{"compound": "Na2Ti3O7", "space_group": "P21/m, No. 11", "method": "r2SCAN", "volume [Å³/atom]": 12.1, "measured": "volume 12.16 Å³/atom (diffraction)"}
{"compound": "ZrMnAl", "space_group": "Imma", "method": "r2SCAN", "largest atomic moment [μB]": 3.42, "magnetisation [T]": 0.53, "size of the spin polarisation at Fermi level [%]": 25, "lead of parallel spins over the best other order [meV per magnetic atom]": 4}